Simulation summary

MACE-MPA-0 (machine-learned potential) run on Sc6RuSe2 [P-62m] (remark: without LO-TO splitting) finished: highest zone-center phonon frequency = 236 cm-1
PBEsol run on Ti3RuZn2 [I4/mmm], I4/mmm-type order, 67% pairs of dissimilar atoms finished: energy relative to the P4/mmm order = 47.73 meV/atom
rVV10 run on InSbS3 [P3m1], keeping the InSbSe3 lattice finished: hole mass (harmonic mean over directions) = 0.794 m_e
PET-MAD-S 1.6 (machine-learned potential) run on Lu2CS [R-3m] finished: volume = 17.2 Å³/atom
r²SCAN run on MgCrF5 [C2/c] finished: calculated band gap = 2.44 eV
PET-OMat-S (machine-learned potential) run on Ir2Co3PtAl2 [Pmmm] finished: bulk modulus = 191 GPa
r²SCAN run on WMoIr2Co4 [Amm2], (001) in-plane biaxial strain of -0.5% finished: density of states within about 0.2 eV of the Fermi level = 0.513 states/eV per atom, spin polarisation near the Fermi level = 15.68 %, largest spin moment on one atom = 1.157 μB
PET-OMat-S (machine-learned potential) run on Lu4ScCd5 [P4/mmm] finished: formation energy = -0.30 eV/atom
r²SCAN run on MnAl3 [P4_2/mnm], (001) in-plane biaxial strain of +0.8% finished: net magnetic moment = 0.25 μB/atom
PBEsol run on Mg2NiAl [P6_3/mmc], -1.5% [1-100] uniaxial strain finished: density of states within about 0.2 eV of the Fermi level = 0.335 states/eV per atom, energy relative to the unstrained cell = 1.236 meV/atom, uniaxial stress, positive in tension = -1.684 GPa
r²SCAN+D3(BJ) run on TaSn3SSe7 [P3m1], (0001) in-plane biaxial strain of -0.5% finished: volume = 24.6 Å³/atom
r²SCAN run on tricalcium tungstate [Fm-3m] finished: volume = 13.8 Å³/atom; vs lab value: Ca3WO6 (P21/c): volume 12.91 Å³/atom (diffraction)
LDA run on CsCrSb2S7 [C2], magnetic ordering: 120° spiral finished: net magnetic moment = 0.00 μB/atom
PBEsol run on RbNa2AgO2 [I4/mmm], on the lattice of CsNa2AgO2 finished: bulk modulus = 31 GPa
r²SCAN run on Co2CuAl4 [R-3m] finished: bulk modulus = 150 GPa
revPBE0 run on Rb2CsNbO4 [Aem2] finished: calculated band gap = 5.64 eV
r²SCAN run on Ba2TlNbO6 [R-3] finished: volume = 15.0 Å³/atom
SG4 run on AuIn3As2Se2 [P-4m2] (remark: without LO-TO splitting) finished: highest zone-center phonon frequency = 217 cm-1
MACE-MPA-0 (machine-learned potential) run on Ti2MnIr2PdAl2 [P-4m2], +1.6% biaxial strain in the (001) plane finished: energy relative to the unstrained cell = 1.921 meV/atom, mean in-plane stress, positive in tension = 1.321 GPa
HSE06 run on lanthanum phosphide [Pm-3m] finished: volume = 24.0 Å³/atom; vs lab value: LaP (Fm-3m): volume 27.18 Å³/atom (diffraction)
PBEsol run on Tl2CdSiS4 [I-42m], keeping the Tl2CdGeS4 lattice finished: bulk modulus = 32 GPa
optB86b-vdW run on La2Pd4Al3Si [P-4m2], keeping the La2Pd4Ga3Si lattice (remark: doubtful) finished: density of states within about 0.2 eV of the Fermi level = 0.614 states/eV per atom
PET-OMat-S (machine-learned potential) run on CuNi5Al2 [I4/mmm] finished: elastic constant C44 = 126.7 GPa, Poisson's ratio (Hill average) = 0.298, longitudinal speed of sound in a polycrystal = 6.209 km/s, transverse speed of sound in a polycrystal = 3.332 km/s, elastic Debye temperature = 492.7 K
HSE06 run on La3TiO4Cl5 [Pnma] finished: volume = 19.4 Å³/atom